DFT results

Compound & Space group & System & Theory & Remark & Result & measured \\
\hline
CsPbCl2Br & P4/mmm & - & PET-OMAD-S+D3(BJ) (machine-learned potential) & - & elastic stiffness constant C$_{44}$ 2.43 GPa; polycrystalline Poisson's ratio ν (Hill average) 0.346; longitudinal wave velocity of the polycrystalline aggregate 2.853 km/s; speed of sound (shear waves, polycrystal) 1.385 km/s; Debye temperature from elastic wave velocities 140.7 K & - \\
tetragonal NiAgCo$_{2}$ & P4mm, No. 99 & - & EAM (force field) & - & elastic stiffness constant C$_{44}$ 71.40 GPa; polycrystalline Poisson's ratio ν (Hill average) 0.349; longitudinal wave velocity of the polycrystalline aggregate 4.659 km/s; speed of sound (shear waves, polycrystal) 2.245 km/s; Debye temperature from elastic wave velocities 320.9 K & - \\
trigonal HgZn$_{5}$Se$_{3}$Te$_{3}$ & P3m1, No. 156 & - & GGA-PBEsol & doubtful & elastic stiffness constant C$_{44}$ 18.13 GPa; polycrystalline Poisson's ratio ν (Hill average) 0.337; longitudinal wave velocity of the polycrystalline aggregate 3.602 km/s; speed of sound (shear waves, polycrystal) 1.784 km/s; Debye temperature from elastic wave velocities 201.1 K & - \\
rhombohedral ScBi$_{2}$AlO$_{6}$ & R3, No. 146 & - & PET-OMat-S (machine-learned potential) & - & elastic stiffness constant C$_{44}$ 48.94 GPa; polycrystalline Poisson's ratio ν (Hill average) 0.286; longitudinal wave velocity of the polycrystalline aggregate 4.934 km/s; speed of sound (shear waves, polycrystal) 2.703 km/s; Debye temperature from elastic wave velocities 384.5 K & - \\
tetragonal ScGaN$_{2}$ & P4/mmm, No. 123 & in the ScInN$_{2}$ lattice & DFT-LDA & - & elastic stiffness constant C$_{44}$ 130.5 GPa & - \\
InN (indium nitride) & - & - & r2SCAN meta-GGA & - & elastic stiffness constant C$_{44}$ 50.70 GPa; polycrystalline Poisson's ratio ν (Hill average) 0.322; Vickers hardness predicted by an empirical model 8.531 GPa; longitudinal wave velocity of the polycrystalline aggregate 5.604 km/s; speed of sound (shear waves, polycrystal) 2.870 km/s; Debye temperature from elastic wave velocities 383.1 K & nanoindentation hardness = 8.8 GPa (295 K, nanoindentation on the basal faces), Debye temperature = 674 K (300 K); InN (P63mc): C44 = 55 GPa (film, grazing-incidence inelastic x-ray scattering) \\
rhombohedral Sc$_{3}$GaN$_{4}$ & R$\bar{3}$m, No. 166 & - & PET-MAD-S 1.6 (machine-learned potential) & - & elastic stiffness constant C$_{44}$ 113.3 GPa; polycrystalline Poisson's ratio ν (Hill average) 0.247; longitudinal wave velocity of the polycrystalline aggregate 8.806 km/s; speed of sound (shear waves, polycrystal) 5.105 km/s; Debye temperature from elastic wave velocities 763.6 K & - \\
rhombohedral InAlAsSb & R3m, No. 160 & - & DFT-LDA & - & elastic stiffness constant C$_{44}$ 25.70 GPa; polycrystalline Poisson's ratio ν (Hill average) 0.279; Vickers hardness predicted by an empirical model 4.509 GPa; longitudinal wave velocity of the polycrystalline aggregate 4.398 km/s; speed of sound (shear waves, polycrystal) 2.435 km/s; Debye temperature from elastic wave velocities 266.3 K & - \\
hexagonal Ag$_{3}$Ni$_{3}$Sn$_{2}$ & P$\bar{6}$m2, No. 187 & - & MACE-MPA-0 (machine-learned potential) & - & elastic stiffness constant C$_{44}$ 33.05 GPa; polycrystalline Poisson's ratio ν (Hill average) 0.359; longitudinal wave velocity of the polycrystalline aggregate 3.860 km/s; speed of sound (shear waves, polycrystal) 1.811 km/s; Debye temperature from elastic wave velocities 240.2 K & - \\
K & Im-3m & - & r2SCAN+D3(BJ)+SOC & - & elastic stiffness constant C$_{44}$ 2.73 GPa; polycrystalline Poisson's ratio ν (Hill average) 0.332 & C44 = 1.88 GPa (cubic, single crystal, 295 K), Poisson's ratio = 0.35 (bcc, 298 K, annealed) \\
rhombohedral Zr$_{2}$Ta$_{3}$N$_{5}$ & R$\bar{3}$m, No. 166 & - & MACE-MPA-0 (machine-learned potential) & - & elastic stiffness constant C$_{44}$ 126.5 GPa; polycrystalline Poisson's ratio ν (Hill average) 0.386; longitudinal wave velocity of the polycrystalline aggregate 5.974 km/s; speed of sound (shear waves, polycrystal) 2.573 km/s; Debye temperature from elastic wave velocities 384.2 K & - \\
Mo6SbSe8 & R-3 & - & PET-OMAD-S (machine-learned potential) & - & elastic stiffness constant C$_{44}$ 41.22 GPa; polycrystalline Poisson's ratio ν (Hill average) 0.284; longitudinal wave velocity of the polycrystalline aggregate 3.948 km/s; speed of sound (shear waves, polycrystal) 2.168 km/s; Debye temperature from elastic wave velocities 265.0 K & - \\